First-principles data

| formula | space group | theory | volume per atom [Å3/atom] | experimental value |
|---|---|---|---|---|
| In1 La2 Rh1 | #63 | r²SCAN | 28.9 | - |
| Ga2 Ge1 V5 | #140 | r²SCAN | 14.1 | - |
| C13H17BrCl2N2OPtS | P-1 | r²SCAN+rVV10 | 10.9 | - |
| Ir2 La4 Sn1 | #63 | r²SCAN | 30.6 | - |
| C16H12BrMnN2O3S | #2 | r²SCAN+rVV10 | 11.5 | - |
| Cu1 Li2 O4 Rh1 | #10 | r²SCAN+U | 9.3 | - |
| Ba1 Cu1 O5 Pr2 | #127 | r²SCAN+U | 14.9 | - |
| CoPa2S6 | P21/c | r²SCAN | 19.6 | - |
| As3 Pd1 Sr2 | #69 | r²SCAN+rVV10 | 24.4 | - |
| Ba2 In3 Pd5 | #72 | r²SCAN | 23.6 | - |
| Cu2 S2 Sn1 | #6 | r²SCAN | 19.9 | - |
| Br6 Ce1 Na3 | #5 | r²SCAN+U | 32.7 | - |
| Sr3Hg2P4 | C2/m | r²SCAN+rVV10 | 24.4 | - |
| RbLiRuCl6 | P312 | r²SCAN+rVV10 | 27.6 | - |
| C18H16CoN6O2S2 | #2 | r²SCAN+rVV10 | 10.2 | volume = 10.66 Å³/atom (173 K, diffraction) |
| Cd1 Hf1 K2 Te4 | #10 | r²SCAN+rVV10 | 32.7 | - |